Computed values

We ran v2-sregTM on CoRh2Al2 in I4/mmm and found that its net magnetization is 0.47 μB/atom.
We ran DFT-HSE06 on Mn2Ga5 in P4/mbm (ε_biax = -3% in the (001) plane) and found that its net magnetization is 0.91 μB/atom. In the lab, unstrained Mn2Ga5 (P4/mbm) shows a saturation moment per atom of 0.3871 μB (magnetisation measurement).
We ran DFT-r2SCAN on FeB-type MnB in Pnma (spins up-down-up-down) and found that its net magnetization is 0.00 μB/atom. In the lab, MnB (Pnma) shows a saturation moment per atom of 0.96 μB (extrapolated to 0 K).
We ran DFT (LDA) on Na2Fe2OSe2 in I4/mmm (spins up-up-down-down) and found that its net magnetization is 0.00 μB/atom.